Computed values

Crystal; Symmetry; System; measured; Theory; Remark; Result
orthorhombic S2Si; Ibam; -; highest zone-centre phonon 630 cm⁻¹ (bulk chain structure of edge-sharing tetrahedra, Raman); PET-MAD-S 1.6+D3(BJ) (machine-learned potential); without LO-TO splitting; highest-frequency Γ mode without LO–TO splitting 627 cm⁻¹
CdHg3Mg2Sc6; Cmmm; cell parameters taken from Mg2CdSc6Zn3; -; hybrid DFT (HSE06); -; calculated band gap 0.00 eV
Pb3Sn2S3Se2; R3m; -; -; PET-MAD-S 1.6 (machine-learned potential); -; incompressibility 52 GPa
ordered Cs1.5Rb0.5LiP; Pm; uniaxially strained by -1.5% along [100]; -; PET-OMAD-S (machine-learned potential); -; V/N 32.8 Å^3/atom
BaCaNi; P2_1/m; uniaxially strained by +2% along [100]; -; DFT (PBEsol); without LO-TO splitting; highest-frequency Γ mode without LO–TO splitting 179 cm⁻¹
Ca3GeO8Sr3; C2/m; -3% equibiaxial strain in (001); -; hybrid DFT (HSE06); -; calculated band gap 3.58 eV
InY2Ag; P4/mmm; -; -; r2SCAN+SOC; -; V/N 25.2 Å^3/atom
RuCo2Al3; P4/mmm; -; -; DFT (r2SCAN); -; incompressibility 203 GPa
Al3C2NTi6; Cm; +2.4% equibiaxial strain in (010); -; DFT (PBEsol); -; lowest zone-centre optic mode frequency (negative when imaginary) 152.5 cm⁻¹
CoN; F-43m; at 6 GPa; -; hybrid DFT (HSE06); -; calculated band gap 0.00 eV
AlGa3N3P; Pm; uniaxially strained by -1.6% along [100]; -; SevenNet-0 (machine-learned potential); -; lowest zone-centre optic mode frequency (negative when imaginary) 90.30 cm⁻¹
Ga5P3AsSb; R3m; -; -; DFT-LDA; -; V/N 21.7 Å^3/atom
CsTlO2; R-3m; -1.5% biaxial strain in the (0001) plane; -; DFT-LDA; -; "lowest zone-centre optic mode frequency (negative when imaginary) 53.79 cm⁻¹; direction-averaged optical dielectric constant 5.518; long-wavelength index of refraction (isotropic average) 2.349"
YPd2Sn; Fm-3m; at 5 GPa; YPd2Sn (Fm-3m) at ambient pressure: volume 18.81 Å³/atom (diffraction); DFT (r2SCAN); -; V/N 18.5 Å^3/atom
ordered Cs0.25Rb0.75Br0.75I0.25; Amm2; -; -; DFT (r2SCAN); -; average distance from Cs to its 6 nearest neighbors 3.653 Å
ordered Cd0.25Zn0.75Se0.25Te0.75; R3m; -; -; Stillinger-Weber (force field); -; "G_VRH 25.20 GPa; Young's modulus (Voigt–Reuss–Hill average) 66.22 GPa; single-crystal elastic constant C11 102.1 GPa; single-crystal elastic constant C12 47.12 GPa; single-crystal elastic constant C13 36.85 GPa; single-crystal elastic constant C33 89.76 GPa"
cubic perovskite CaSnO3; Pm-3m; -; CaSnO3 (Pnma): band gap 4.6 eV (powder, diffuse reflectance); r2SCAN50; -; calculated band gap 7.74 eV
AgAsSc2Se2; I-4m2; -; -; DFT (PBEsol); -; "single-crystal elastic constant C13 52.26 GPa; single-crystal elastic constant C33 54.89 GPa; single-crystal elastic constant C44 7.24 GPa; ν_VRH 0.444; polycrystalline longitudinal elastic wave velocity vl 3.812 km s⁻¹; vt (polycrystal) 1.211 km s⁻¹"
BeCd3STe3; Cm; -; -; MS1; -; reciprocal of the direction-averaged inverse hole effective mass 0.261 m0
AgMnO2; C2/m; -; -; TPSS; not the ground state; total magnetic moment per atom 1.00 Bohr magnetons per atom
CuLiS; P-6m2; -; -; DFT-LDA; -; lowest zone-centre optic mode frequency (negative when imaginary) 133.8 cm⁻¹
Ba2CuLiO4; P4/mmm; -; -; PBEsol+U; -; frequency of the highest optical mode at Γ in the computed cell 533.6 cm⁻¹
Ba2RuZnO6; Fm-3m; -1% uniaxial strain along [111]; -; DFT (r2SCAN); not the ground state; V/N 13.1 Å^3/atom
K4O6SSe; P3m1; -; -; DFT (r2SCAN); -; "lowest zone-centre optic mode frequency (negative when imaginary) -62.62 cm⁻¹; direction-averaged optical dielectric constant 2.456; long-wavelength index of refraction (isotropic average) 1.567; birefringence (ne − no) -0.044"
Au4SbSn; P4/mmm; -; -; r2SCAN+SOC; -; calculated band gap 0.00 eV
Cl2O2W; Pmc2_1; -; -; DFT-LDA; -; V/N 22.3 Å^3/atom
B2Co2Mg; I4/mmm; -; -; MACE-MPA-0 (machine-learned potential); -; "single-crystal elastic constant C44 96.99 GPa; ν_VRH 0.248; polycrystalline longitudinal elastic wave velocity vl 7.311 km s⁻¹; vt (polycrystal) 4.232 km s⁻¹; θD^el 655.4 K"
In2AlN2As; P3m1; -; -; DFT (PBEsol); -; "G_VRH 29.83 GPa; Young's modulus (Voigt–Reuss–Hill average) 81.49 GPa; single-crystal elastic constant C11 142.1 GPa; single-crystal elastic constant C12 77.83 GPa; single-crystal elastic constant C13 72.99 GPa; single-crystal elastic constant C33 185.4 GPa"
Ta3WZr2; R-3m; -; -; vdW-DF2; -; DOS within ~0.2 eV of EF 1.669 states/eV per atom
PdY; Cmcm; -; -; DFT (PBEsol); -; "density 7.505 g cm⁻³; avg. NN distance rNN 2.872 Å; lattice parameter along the a axis 3.688 Å; b-axis lattice constant 10.39 Å; lattice constant c 4.512 Å; mean distance d_avg of the 9 nearest atoms from the Pd site 2.932 Å"
β-As2Te3; R-3m; -0.8% equibiaxial strain in (0001); unstrained As2Te3 (C2/m): band gap 1.0 eV (298 K); HISS; -; calculated lowest direct bandgap 0.678 eV
ordered AlP0.8As0.2; I-4m2; at 4 GPa; -; DFT (r2SCAN); -; "lowest zone-centre optic mode frequency (negative when imaginary) 92.16 cm⁻¹; average κL at room temperature 54.79 W m-1 K-1; phonon thermal conductivity perpendicular to the c-axis at room temperature 64.12 W m-1 K-1; directionally averaged lattice thermal conductivity at room temperature without isotope scattering 54.79 W m-1 K-1"